According to PET-OMat-S+D3(BJ) (machine-learned potential), B₂NP in Amm2, No. 38 has a volume of 12.1 Å³/atom.

Measurements on LiNbO3 (R3c) find a volume of 10.62 Å³/atom (diffraction). According to PBE, ferroelectric LiNbO₃ has a volume of 10.9 Å³/atom.

According to PBE, HgCdTe₂ in P4̄m2, No. 115 has a volume of 36.6 Å³/atom.

At the LDA level, PbRu3O8 in Cmmm shows a volume of 11.0 Å³/atom.

Experimentally, unstrained Ti2N (I41/amd) has a volume of 12.58 Å³/atom (diffraction). According to GFN1-xTB (tight binding), delta′-Ti₂N in I4₁/amd, No. 141 (+1.5% biaxial strain in the (001) plane) has a volume of 12.4 Å³/atom.

According to PET-MAD-S 1.6 (machine-learned potential), HgSiN2 in Pna21 (at 2.5 GPa) has a volume of 12.0 Å³/atom.

According to LDA, Au₃AgIn in P3m1, No. 156 (+1% biaxial strain in the (0001) plane) has a volume of 19.5 Å³/atom.

In experiments on NiAl (Pm-3m), the volume is 11.96 Å³/atom (diffraction). At the SCAN level, B2 NiAl in Pm-3m shows a volume of 11.5 Å³/atom.